DFT results

| Formula | Space group | System | Functional | Remark | Result | measured |
|---|---|---|---|---|---|---|
| MgNi4S6 | R-3 | uniaxial strain ∥ [0001]: -1% | SCAN | - | N(E) within ~0.4 eV of EF 0.575 states/eV per atom | - |
| LuCu2Tl | Fm-3m | - | PET-OMAD-S (machine-learned potential) | without LO-TO splitting | highest optical phonon frequency at Γ 147 cm^-1 | - |
| LaZn2Pt3 | Cmmm | uniaxial strain ∥ [010]: +0.8% | GGA-PBEsol | - | maximum first-shell bond length around platinum 3.383 Å; mean ε_trans -0.298 % | - |
| w-boron nitride | - | - | DFT-LDA | - | V/N 6 Å³/atom | BN (F-43m): volume 5.91 Å³/atom (diffraction) |
| marcasite-type RuAs2 | Pnnm | - | GGA-PBE | - | Debye temperature from elastic constants 462.6 K | - |
| rock-salt lutetium monoselenide | Fm-3m | - | GGA-PBE | - | lattice constant a 5.631 Å; crystallographic density Dx 9.447 g/cm3; mean NN distance 2.815 Å | a = 5.572 Å (NaCl type, 298 K) |
| InGaAlSb3 | Cm | - | SevenNet-0 (machine-learned potential) | - | V/N 32 Å³/atom | - |
| tantalum carbide | P6_3mc | - | GGA-PBEsol | - | crystallographic density Dx 11.64 g/cm3; mean NN distance 2.071 Å; lattice constant a 3.410 Å; length of lattice vector c 16.39 Å; average Ta-site bond length (4 nearest neighbors) 2.076 Å | TaC (face-centred cubic, Fm-3m): density 14.4 g/cm³ (theoretical density) |
| lanthanum aluminate | Imma | - | GGA-PBEsol | - | electron band mass 0.63 m₀ | - |
| LuOs3B2 | P6/mmm | +0.8% (10-10) biaxial strain | GGA-PBEsol | - | N(E) within ~0.2 eV of EF 0.507 states/eV per atom; strain energy 2.313 meV per atom; half-trace of the in-plane stress tensor (compression negative) 3.515 GPa | - |
| BC8 silicon | - | +3% (001) biaxial strain | DFT-LDA | - | V/N 18 Å³/atom | unstrained Si (Ia-3): volume 18.26 Å³/atom (diffraction) |
| SrSnO3 | Pm-3m | on the lattice of SrTiO3 | GGA-PBE | - | frequency of the lowest Γ-point optical mode (negative values denote imaginary frequencies) 125.8 cm^-1; mean high-frequency relative permittivity 3.953; polarization-averaged long-wavelength refractive index 1.988; birefringence (ne − no) 0.000 | - |